DFT results

1. MnB4 [No. 58]: DFT (PBEsol) reflectance (589 nm) 39.80 %, refractive index at a wavelength of 589 nm 4.154, refractive index at a wavelength of 193 nm 2.188, k (193 nm) 1.819
2. Cr3Ru [No. 63]: DFT (PBEsol) (remark: doubtful) computed band gap 0.00 eV; vs observed: Cr3Ru (Cr3Si type, Pm-3n): band gap 0 eV (a metal, no gap)
3. Zr3SnN [No. 63], on the lattice of Ti3SnN: DFT (r2SCAN) computed band gap 0.00 eV
4. CsCl-type CoSi, -1.5% biaxial strain in the (001) plane: GW (G0W0 from PBEsol) density of electronic states g(E) within roughly 0.2 eV on either side of the Fermi level 0.703 states/eV per atom, DOS spin polarization near EF -46.55 %
5. Sn6Te5Se [C2/m]: SevenNet-0 (machine-learned potential) K0 39 GPa
6. Zn2SSe [P3m1]: SevenNet-l3i5 (machine-learned potential) K0 62 GPa
7. Sn3PtS7Te [No. 160], +1% uniaxial strain along [0001]: LC-ωPBE computed direct gap Eg,dir 5.577 eV
8. K2CuAuF6 [No. 139]: rSCAN density of electronic states g(E) within roughly 0.2 eV on either side of the Fermi level 0.185 states/eV per atom
9. Ir2PtPd [No. 123]: mBEEF density of electronic states g(E) within roughly 0.2 eV on either side of the Fermi level 1.085 states/eV per atom, Fermi velocity averaged over the Fermi surface 4.173 10⁵ m/s
10. YCoFeGe2 [No. 119]: OFR2 volume 15.4 Å³/atom
11. rock-salt CdSe: r²SCAN+D3(BJ) mass per unit volume 7.026 g/cm3, mean nearest-neighbour distance 2.828 Å, unit-cell edge length a 5.656 Å, shortest interatomic distance involving Cd 2.828 Å; vs observed: CdSe (P63mc): density 5.66 g/cm³
12. TaSi [No. 65]: DFT (r2SCAN) volume 15.6 Å³/atom
13. Y3Au [No. 63]: DFT (r2SCAN) volume 28.7 Å³/atom
14. La2NiAl4Si2 [No. 139]: MACE-MPA-0 (machine-learned potential) (remark: without LO-TO splitting) highest phonon wavenumber at q = 0 (without LO–TO splitting) 331 1/cm
15. IrSn2 [No. 225], +1.6% biaxial strain in the (001) plane, other dimensions held: PET-MAD-S 1.6 (machine-learned potential) total energy per atom referenced to zero strain 7.951 meV atom⁻¹, half-trace of the in-plane stress tensor (compression negative) 3.516 GPa
16. PbAu2SiS4 [No. 23]: TASK orientationally averaged effective hole mass (harmonic average) 0.825 m_e
17. C10H2F4O2Se [No. 2]: HSE06+D3 computed direct gap Eg,dir 4.118 eV
18. CaLa2TiP4 [P2/m], on the lattice of CaY2TiP4: DFT (PBEsol) density of electronic states g(E) within roughly 0.2 eV on either side of the Fermi level 0.235 states/eV per atom
19. ordered Hf0.5Zr0.5Se1.75Te0.25 [No. 8], +2% uniaxial strain along [001]: r²SCAN+D3(BJ) volume 26.5 Å³/atom
20. Zr2Co3NiSi4 [No. 21]: DFT (PBEsol) (remark: doubtful) density of electronic states g(E) within roughly 0.2 eV on either side of the Fermi level 0.606 states/eV per atom
21. Ag8In3Sn [No. 160], +1% uniaxial strain along [0001]: hybrid DFT (HSE06) volume 20.6 Å³/atom
22. SrLiBi [No. 187]: DFT (r2SCAN) ΘD (elastic) 209.5 K
23. CuGaTi2O6 [No. 146], -2.4% biaxial strain in the (10-10) plane: DFT (PBEsol) total energy per atom referenced to zero strain 10.92 meV atom⁻¹, half-trace of the in-plane stress tensor (compression negative) -7.096 GPa
24. Y4HfGe3O14 [R-3m]: DFT (r2SCAN) volume 11.6 Å³/atom
25. ordered Sc0.25Ga0.25Al0.5N [No. 1]: SevenNet-l3i5 (machine-learned potential) total energy with respect to the Pm configuration with 46% unlike-atom pairs -6.013 meV atom⁻¹
26. C14H24N2NiO15P4 [No. 15]: N12-SX magnetic moment 0.03 μB per atom
27. ZrTa6C7 [No. 12], +1% biaxial strain in the (001) plane: WC density of electronic states g(E) within roughly 0.4 eV on either side of the Fermi level 0.302 states/eV per atom
28. TaW7 [No. 12], -1.6% uniaxial strain along [100]: EAM (force field) volume 16.0 Å³/atom
29. D019 Fe3Ge [No. 194], +1.2% uniaxial strain along [0001]: DFT (PBEsol) magnetic moment 1.56 μB per atom; vs observed: unstrained Fe3Ge (hexagonal D0_19 (ε), P63/mmc): saturation moment per atom 1.65 μB (0 K)
30. C5F2BrI2N [No. 14]: rVV10 (remark: without LO-TO splitting) highest phonon wavenumber at q = 0 (without LO–TO splitting) 1522 1/cm
31. Ca3Ti2O7 [Cmc21], -0.75% biaxial strain in the (001) plane: hybrid DFT (HSE06) computed direct gap Eg,dir 4.101 eV; vs observed: unstrained Ca3Ti2O7 (Cmc21): band gap 3.94 eV (single crystal, 300 K, optical absorption)
32. PtMn [No. 123]: DFT (PBEsol) (remark: doubtful: the run may have ended in a false, metastable or unconverged electronic or spin state) volume 13.9 Å³/atom; vs observed: volume 13.79 Å³/atom (diffraction)